First-principles data

ordered Hf0.5Zr0.5O2 (010) (Pmmn, orthorhombic) (7.2-Å-thick slab) was studied in r2SCAN, where its computed smallest direct gap equals 4.139 eV.
Within PBE, InBr3 (C2/m, monoclinic) is found to have a computed smallest direct gap of 2.588 eV.
Within rSCAN, a sheet of HfSSe (P3m1) (2 layers) is found to have a computed smallest direct gap of 1.871 eV.
Within HSE03, ordered AlP0.5As0.5 (R3m, rhombohedral) is found to have a computed smallest direct gap of 2.818 eV.
The (100) surface of KCdSb (P4/nmm) (19.2 Å film) was studied in r2SCAN, where its computed smallest direct gap equals 0.514 eV.
Within PBEsol, zinc-blende AlP (110) (F-43m, cubic) (17.5-Å-thick slab) is found to have a computed smallest direct gap of 1.489 eV. As measured, bulk AlP (zincblende, F-43m) has a smallest direct gap of 3.58 eV (300 K).
Within PBEsol, BN (110) (F-43m, cubic) (6.4-Å-thick slab) is found to have a computed smallest direct gap of 2.490 eV. In experiments on BN (hexagonal (layered), P63/mmc), the smallest direct gap is 6.42 eV (film, 300 K, photocurrent excitation spectroscopy).
cinnabar-type HgSe (10-10) (6.2-Å-thick slab) was studied in HSE06@PBE, where its computed smallest direct gap equals 1.710 eV. When bulk HgSe (F-43m) is measured, the band gap is 0.0 eV (zero-gap material).